1. VTaSc₂O₈ (space group I4̄), ε_biax = -2% in the (001) plane: PBEsol calculated energy band gap 2.42 eV
2. TaNb2N3 (space group P-6m2), +0.75% biaxial strain in the (0001) plane: PET-OMat-S (machine-learned potential) strain energy 2.776 meV per atom, mean in-plane stress (negative in compression) 5.282 GPa
3. PdAu (space group R-3m), +1.5% biaxial strain in the (10-10) plane: PET-MAD-S 1.6 (machine-learned potential) strain energy 3.036 meV per atom, mean in-plane stress (negative in compression) 2.029 GPa
4. Ti₂ZrHfN₄ (space group Cmmm), ε_biax = +3% in the (001) plane: PET-OMAD-S (machine-learned potential) strain energy 27.59 meV per atom, mean in-plane stress (negative in compression) 13.28 GPa
5. BiSn₂ScO₆ (space group Imm2), ε_biax = -1.5% in the (001) plane: PBE effective mass of electrons 0.64 mₑ
6. VFeCoGe (space group F-43m): LAK (remark: doubtful) DOS near E_F (about ±0.2 eV) 0.356 states/eV per atom, average electron speed at the Fermi level 2.296 10⁵ m/s, spin polarisation in the vicinity of the Fermi level 15.79 %, largest atomic spin magnetic moment 1.653 μB
7. SnCd₂MgO₄ (space group P3m1): r²SCAN volume 15.8 A^3/atom
8. TiMo (space group Pm-3m): PET-OMat-S (machine-learned potential) G_Hill 6.64 GPa, isotropic Young's modulus in the Voigt–Reuss–Hill (VRH) scheme 19.66 GPa, energy relative to the Cmmm phase 44.44 meV per atom
9. Sr2ZrTiO6 (space group I4/m), +1% uniaxial strain along [001]: rigid-ion Morse (force field) volume 13.1 A^3/atom
10. InGaB2N4 (space group Pm): LDA calculated energy band gap 0.78 eV
11. WRhCo2 (space group P4/mmm): PBE calculated energy band gap 0.00 eV
12. ZrPbO₂Se (space group P4mm): PBE volume 20.1 A^3/atom
13. hexagonal Sb2Te (space group P-3m1): LDA (VWN) (remark: doubtful) DOS near E_F (about ±0.2 eV) 0.082 states/eV per atom
14. SrBaHf2O6 (space group P4/mmm), -0.8% biaxial strain in the (110) plane: PBE strain component in the direction normal to (110) 0.530 %
15. Ni₂NbSc (space group Pm), +3% [001] uniaxial strain: MACE-MPA-0 (machine-learned potential) volume 15.5 A^3/atom
16. Ti₂NbHf₃C₆ (space group C2/m), ε_biax = -0.5% in the (001) plane: PET-MAD-S 1.6 (machine-learned potential) volume 11.4 A^3/atom
17. InGaO3 (space group R-3), +1.2% biaxial strain in the (0001) plane: GLLB-SC m_h* (harmonic average over directions) 3.039 mₑ
18. Ge₂Si₃ (space group Imm2), +1% [001] uniaxial strain: r²SCAN lattice constant a 3.896 Å, lattice constant b 3.898 Å, cell length c 27.88 Å, D_calc 3.601 g/cc, ⟨d_NN⟩ 2.388 Å, shortest Si nearest-neighbour distance 2.370 Å
19. SrCa2F6 (space group I4/mmm), +2% biaxial strain in the (001) plane: PBE m_h* (harmonic average over directions) 2.143 mₑ, strain energy 5.512 meV per atom, mean in-plane stress (negative in compression) 2.903 GPa
20. V₃HfO₈ (space group Pm): PBEsol DOS near E_F (about ±0.4 eV) 0.338 states/eV per atom, spin polarisation in the vicinity of the Fermi level 82.24 %
21. cubic barium chloride (space group Fm3̄m), +1.5% [001] uniaxial strain: LDA (remark: doubtful) effective mass of electrons 0.84 mₑ
22. AgScRb₂Br₆ (space group Fm3̄m), ε_biax = +1.5% in the (111) plane: PBE volume 34.3 A^3/atom
23. Mo₂CrN₃ (space group P3̄m1), lattice parameters set to WMo₂N₃ values: LDA (remark: doubtful) DOS near E_F (about ±0.4 eV) 0.663 states/eV per atom
24. C (space group Fd-3m), -1% biaxial strain in the (001) plane: PBE+D4 static dielectric constant κ 5.8; vs measured: unstrained C (diamond, Fd-3m): static permittivity = 5.7 (dc)
25. Ag₅Eu (space group P6/mmm): PET-OMat-S (machine-learned potential) volume 21.9 A^3/atom; vs measured: volume = 21.17 Å³/atom (diffraction)
26. FeVCl₆, 2D sheet: optB86b-vdW largest atomic spin magnetic moment 3.666 μB
27. IrCoSi2 (space group Pmn21): PBE volume 13.1 A^3/atom
28. Cu₈PdMg₃ (space group P4̄m2): PBEsol enthalpy of formation -0.16 eV per atom
29. Ti₅Ge₃ (space group P6₃/mcm): PBE enthalpy of formation -0.70 eV per atom; vs measured: formation enthalpy = -558.4 kJ/mol, or -0.7234 eV/atom (powder, 298 K, Knudsen effusion mass spectrometry)
30. SnHgCu₂O₄ (space group I4̄2m): PBE (remark: doubtful: it includes the strain energy of another functional's geometry) enthalpy of formation -0.62 eV per atom
31. MnMoGe2 (space group P21), +2% biaxial strain in the (001) plane, other dimensions held: LDA magnetic moment 0.60 μB/atom
32. Cd₂SrPAs (space group P4mm): r²SCAN volume 28.0 A^3/atom